In experiments on LaCo2B2 (I4/mmm), the band gap is 0 eV (metallic, no gap). r2SCAN gives tetragonal LaCo2B2 (I4/mmm) a calculated E_gap of 0.00 eV. HSE06 gives rhombohedral LuOF (R-3m) a calculated E_gap of 6.39 eV.